Simulation summary

Q: What does optB86b-vdW give for tetragonal InTlSe₂ (I4/mcm)?
A: The isotropic shear modulus is 15.0 GPa, the isotropic Young's modulus is 38.5 GPa, the isotropic Poisson's ratio is 0.283, the elastic constant C11 is 45.8 GPa, the elastic constant C12 is 18.2 GPa and the elastic constant C13 is 16.9 GPa.
As measured, it has a C11 of 42.11 GPa (single crystal, ultrasonic pulse-echo overlap), a C12 of 12.59 GPa (single crystal, ultrasonic pulse-echo overlap) and a C13 of 8.93 GPa (single crystal, ultrasonic pulse-echo overlap).

Q: What does revTPSS give for hexagonal La₂O₃ (P3̄m1)?
A: The isotropic shear modulus is 44.1 GPa, the isotropic Young's modulus is 118 GPa, the isotropic Poisson's ratio is 0.334, the elastic constant C11 is 209 GPa, the elastic constant C12 is 124 GPa and the elastic constant C13 is 83.6 GPa.

Task: estimate the r2SCANh result for scheelite-type GdLiF₄.
Answer: isotropic shear modulus 32.5 GPa, isotropic Young's modulus 86.4 GPa, isotropic Poisson's ratio 0.331, elastic constant C11 118 GPa, elastic constant C12 57.6 GPa and elastic constant C13 65.2 GPa

Task: estimate the hybrid DFT (HSE06) result for orthorhombic MnEuO₃ (Pnma).
Answer: isotropic shear modulus 77.1 GPa, isotropic Young's modulus 198 GPa, isotropic Poisson's ratio 0.287, elastic constant C11 185 GPa, elastic constant C12 134 GPa and elastic constant C13 90.7 GPa

Q: What does DFT (r2SCAN) give for cubic CdF₂?
A: The isotropic shear modulus is 34.5 GPa, the isotropic Young's modulus is 94.0 GPa, the isotropic Poisson's ratio is 0.361, the elastic constant C11 is 191 GPa, the elastic constant C12 is 74.2 GPa and the elastic constant C13 is 74.2 GPa.
Experiment gives it a shear modulus of 33 GPa, a Poisson's ratio of 0.36 (fluorite, 295 K, Hill average of single-crystal constants, ultrasonic pulse), a C11 of 182.7 GPa (fluorite, single crystal, 300 K, ultrasonic) and a C12 of 66.2 GPa (fluorite, single crystal, 295 K).

Q: What does r2SCAN+D3 give for cubic Al₂FeO₄ (Fd3̄m) (remark: D3 may have made this false)?
A: The isotropic shear modulus is 83.4 GPa, the isotropic Young's modulus is 221 GPa, the isotropic Poisson's ratio is 0.326, the elastic constant C11 is 280 GPa, the elastic constant C12 is 178 GPa and the elastic constant C13 is 178 GPa.
When it is measured, the shear modulus is 84.5 GPa (single crystal, MHz ultrasonics), the Poisson's ratio is 0.324 (spinel, 298 K, Hill average from single-crystal constants, ultrasonic pulse), the C11 is 266 GPa (single crystal, MHz ultrasonics) and the C12 is 182.5 GPa (hercynite, spinel, single crystal, 298 K).

Q: What does vdW-DF2 give for rocksalt YS?
A: The isotropic shear modulus is 36.7 GPa, the isotropic Young's modulus is 96.0 GPa, the isotropic Poisson's ratio is 0.306, the elastic constant C11 is 194 GPa, the elastic constant C12 is 26.7 GPa and the elastic constant C13 is 26.7 GPa.
In the lab, it shows a shear modulus of 48.88 GPa (NaCl type, polycrystal), a Young's modulus of 125.5 GPa (single crystal, isotropic average of ultrasonic single-crystal elastic constants), a Poisson's ratio of 0.284 (single crystal, isotropic average of ultrasonic single-crystal elastic constants), a C11 of 250 GPa and a C12 of 20 GPa.

Q: What does rev-vdW-DF2 give for rock-salt CsH (Fm-3m)?
A: The isotropic shear modulus is 7.35 GPa, the isotropic Young's modulus is 17.7 GPa, the isotropic Poisson's ratio is 0.207, the elastic constant C11 is 27.0 GPa, the elastic constant C12 is 1.7 GPa and the elastic constant C13 is 1.7 GPa.